Calculated properties

We ran GGA-PBEsol on Nb2PtPd3 (Pmm2) and found that its volume is 15 Å^3/atom.
Experiment gives TeSeO4 (P1) a volume of 15.14 Å³/atom (diffraction). We ran r²SCAN on TeSeO₄ (Ima2) and found that its volume is 16 Å^3/atom.
When PdPbCl6 (R-3m) is calculated with LDA (remark: doubtful: it relaxed to a cell whose proportions differ from the given one's by over 8%), the volume is 22 Å^3/atom.
When Ag₅Al₄ (I4/mmm) is calculated with r²SCAN, the volume is 16 Å^3/atom.
We ran optPBE-vdW on TaRu2P2 (P-3m1) and found that its volume is 15 Å^3/atom.
In experiments on GeSe (Pnma), the volume is 22.57 Å³/atom (diffraction). When γ-germanium(II) selenide (P6₃mc) is calculated with r2SCAN+rVV10, the volume is 24 Å^3/atom.
When WAlO4 (C2/m) is measured, the volume is 9.78 Å³/atom (diffraction). We ran GGA-PBEsol on WAlO4 (Immm) and found that its volume is 10 Å^3/atom.
When Sb₂Ga₃P₄As (R3m) is calculated with PET-OMAD-S (machine-learned potential), the volume is 24 Å^3/atom.
We ran MACE-MPA-0 (machine-learned potential) on TaRuAgO₆ (P312) and found that its volume is 13 Å^3/atom.
We ran GGA-PBEsol on CsAuSe₂ (P4/mbm) (at 1 GPa) and found that its volume is 30 Å^3/atom.
When TiPt₃Ag₂ (Cmmm) is calculated with HISS+SOC, the volume is 16 Å^3/atom.
We ran GFN1-xTB (tight binding) on RuCo₃Si₈ (Cmmm) (at 8 GPa) and found that its volume is 14 Å^3/atom.
When Ta₂Cr₃C₂N₃ (P3m1) (-1.5% biaxial strain in the (0001) plane) is calculated with GGA-PBEsol, the volume is 9 Å^3/atom.
We ran PET-MAD-S 1.6 (machine-learned potential) on CdSiN₂ (I4̄2d) (-2.4% biaxial strain in the (001) plane) and found that its volume is 12 Å^3/atom.
We ran MACE-MPA-0+D3(BJ) (machine-learned potential) on Th₂NAsO (P1) and found that its volume is 19 Å^3/atom.
We ran r²SCAN on Mg2AgF5 (Cmcm) (+1% biaxial strain in the (001) plane) and found that its volume is 13 Å^3/atom.
When Bi3InSe6 (R-3m) (R-3m order with 0% unlike pairs) is calculated with r2SCAN+D3(BJ), the volume is 28 Å^3/atom.
When Rb₂CaMgSb₂ (P4̄m2) (+0.5% uniaxial strain along [001]) is calculated with PET-MAD-S 1.6 (machine-learned potential), the volume is 37 Å^3/atom.
We ran r²SCAN on Ca₃Ga₃Si₂SbO₁₄ (P321) (+3% biaxial strain in the (0001) plane) and found that its volume is 13 Å^3/atom.
We ran r²SCAN on ScAl2Ga2N5 (I-4m2) (+0.5% biaxial strain in the (001) plane) and found that its volume is 12 Å^3/atom.
When Ag₂ZnGeSe₃Te (Cm) is calculated with PET-OMat-S (machine-learned potential), the volume is 27 Å^3/atom.
As measured, unstrained ZrTe (P-6m2) has a volume of 23.68 Å³/atom (diffraction). We ran r²SCAN on WC-type zirconium monotelluride (-3% uniaxial strain along [1-100]) and found that its volume is 24 Å^3/atom.
We ran r²SCAN on Cr₂TiNbN₄ (P2/m) (spins parallel) and found that its volume is 10 Å^3/atom.
When Ge₆SiC (P3m1) is calculated with GGA-PBEsol, the volume is 20 Å^3/atom.
When Ca₂TiSnPN₃ (Pm) (+2.4% biaxial strain in the (001) plane) is calculated with PET-OMAD-S (machine-learned potential), the volume is 15 Å^3/atom.
We ran GGA-PBEsol on CsGeH (P2₁/m) and found that its volume is 27 Å^3/atom.
We ran PET-OMat-S (machine-learned potential) on CaAlSbS (R3m) and found that its volume is 31 Å^3/atom.
When Sb₂CuTe₄ (P3m1) is calculated with rev-vdW-DF2, the volume is 30 Å^3/atom.
When CuSn₂Te₃ (Immm) (+3.6% uniaxial strain along [100]) is calculated with r²SCAN, the volume is 28 Å^3/atom.
We ran MACE-MPA-0 (machine-learned potential) on CaLaCu₂Pb₂ (P3̄m1) and found that its volume is 25 Å^3/atom.
We ran GGA-PBEsol on BaCo₂O₃ (Cmmm) and found that its volume is 14 Å^3/atom.
When GdPt₃Ge (P4mm) is calculated with HSE, the volume is 19 Å^3/atom.